First-principles data

LiTiNb2In2 (P4/mmm) by r²SCAN => volume 19 Å³/atom
Rb2TlCl3 (P-3m1) by r2SCAN+rVV10 => volume 29 Å³/atom
dilithium telluride (P-43m) by r²SCAN => volume 22 Å³/atom [measured: Li2Te (Fm-3m): volume = 22.93 Å³/atom (diffraction)]
rock-salt strontium monoxide by HSE => volume 17 Å³/atom [measured: volume = 17.18 Å³/atom (diffraction)]
SrZnPF (P4/nmm) by r2SCAN+rVV10 => volume 18 Å³/atom [measured: volume = 18.31 Å³/atom (diffraction)]
RbCu3Br2Cl2 (C2) by r2SCAN+rVV10 => volume 26 Å³/atom
Fr2LiVO4 (Cmc21) by r2SCAN+rVV10 => volume 19 Å³/atom
Li3LaSbAs (P2/m) by r²SCAN => volume 21 Å³/atom
MgBe2Si2 (I4/mmm) by r²SCAN => volume 14 Å³/atom
RhTeCl (C2/m) by vdW-DF3-opt2 => volume 23 Å³/atom
BiF3 (P63/mmc) by r²SCAN => volume 13 Å³/atom [measured: BiF3 (Fm-3m): volume = 12.10 Å³/atom (295 K, diffraction)]
ThOs4P12 (Im-3) by r²SCAN => volume 16 Å³/atom
MoO2(OH) (P1) by r2SCAN+rVV10 => volume 10 Å³/atom
Y3Ru6Sn5 (Immm) by r²SCAN => volume 20 Å³/atom
KPtSbO4 (Pnma) by r²SCAN => volume 17 Å³/atom
KSnH3 (Cm) by r2SCAN+rVV10 => volume 20 Å³/atom